Calculated properties

hcp Sc [P6₃/mmc, No. 194]
functional: PET-OMat-S (machine-learned potential)
volume: 24.7 Å³/atom
observed: volume 24.81 Å³/atom (diffraction)